1. LaRhGe3 in I4mm, -1% biaxial strain in the (001) plane: r2SCAN meta-GGA lattice constant a 4.392 Å, lattice constant c 10.16 Å, density 7.785 g/cm³, mean distance to the nearest neighbour 2.580 Å, shortest distance from Ge to its first shell of neighbours 2.410 Å, longest distance from Ge to its first shell of neighbours 2.726 Å [experiment: unstrained LaRhGe3 (I4mm): a = 4.42, c = 10.046 Å (300 K, neutron powder diffraction)]
2. Si₄C in #8, (0001) in-plane biaxial strain of -0.5%: r2SCAN meta-GGA volume 16 Å³ per atom
3. Zn₃CSe in #155: rev-vdW-DF2 calculated band gap 1.0 eV
4. VF₂Cl in #123, (110) in-plane biaxial strain of +0.5%: DFT (PBE) strain normal to the (110) plane -0.459 %
5. ordered W₀.₇₅Mo₀.₂₅Si₂ in #10, (010) in-plane biaxial strain of +3%: PET-MAD-S 1.6 (machine-learned potential) volume 14 Å³ per atom
6. ordered Si₀.₅Ge₀.₅ in #187, uniaxially strained by -2% along [112̄0]: Tersoff (force field) (remark: without LO-TO splitting) top optical phonon 505 cm⁻¹ [experiment: Si0.5Ge0.5 (diamond-type random alloy, Fd-3m): highest zone-centre phonon 490 cm⁻¹ (film, 300 K, Raman scattering)]
7. rutile TiO₂, (100) in-plane biaxial strain of +1.2%: DFT (PBEsol) energy relative to the unstrained cell 2.917 meV/atom, mean in-plane stress, positive in tension 3.901 GPa
8. Sn2SeTe, sheet: DFT (PBE) (remark: doubtful: the k-points may have missed a band edge, or a crossing of bands) electron affinity 3.4 eV
9. PtCoSi₂ in #26, uniaxially strained by -1.2% along [100]: DFT (PBE) density of states within about 0.2 eV of the Fermi level 0.261 states/eV per atom, energy relative to the unstrained cell 0.931 meV/atom, uniaxial stress, positive in tension -1.406 GPa
10. CrRh₆B₃ in #8: DFT (PBE) energy of formation -0.3 eV per atom
11. Pt3ZnO6 in Cmmm, +1% uniaxial strain along [100]: DFT (PBEsol) energy relative to the unstrained cell 0.875 meV/atom, uniaxial stress, positive in tension 2.689 GPa
12. InN in #187, P6̄m2 starting geometry: PBE0 calculated band gap 0.3 eV [experiment: InN (P63mc): band gap 0.7 eV (photoluminescence)]